Within optB86b-vdW, the (11-20) facet of dibarium nitride (Ba2N) [R-3m, No. 166] (9.8 Å thick film) is found to have a theoretical band gap of 0.00 eV. In the lab, bulk Ba2N (R-3m) shows a band gap of 0 eV (metallic, no gap).
The (001) facet of hafnium germanate (HfGeO4) [P2/c, No. 13] (4.9 Å thick film) was studied in HSEsol, where its theoretical band gap equals 4.28 eV.
The (0001) facet of hexagonal tungsten silicide [P6222, No. 180] (11.0 Å thick film) was studied in DFT (r2SCAN), where its theoretical band gap equals 0.00 eV. As measured, WSi2 (hexagonal, P6222) has a band gap of 0.4 eV (film, thermal gap from intrinsic region above 800 K, metastable phase, sheet resistivity vs temperature).
wurtzite mercuric telluride [P63mc, No. 186] was studied in DFT (LDA), where its theoretical band gap equals 0.00 eV. Experiment gives HgTe (F-43m) a band gap of 0 eV (a semimetal, at an unstated temperature).
The (010) facet of ordered Sn0.25Si0.75 [Fmm2, No. 42] (H-terminated 9.6 Å slab) was studied in DFT-PBEsol, where its theoretical band gap equals 0.67 eV.
Within HSE06@PBE, wurtzite MgSe [P63mc] is found to have a theoretical band gap of 3.57 eV. As measured, MgSe (zinc blende, F-43m) has a band gap of 4.05 eV (300 K).
An ultrathin sheet of SnHfPtSe6 was studied in DFT-PBEsol, where its theoretical band gap equals 0.69 eV.
The (11-20) surface of ZnInAlO4 [R3m] (6.6 Å film) was studied in r2SCAN+D3(BJ), where its theoretical band gap equals 2.39 eV.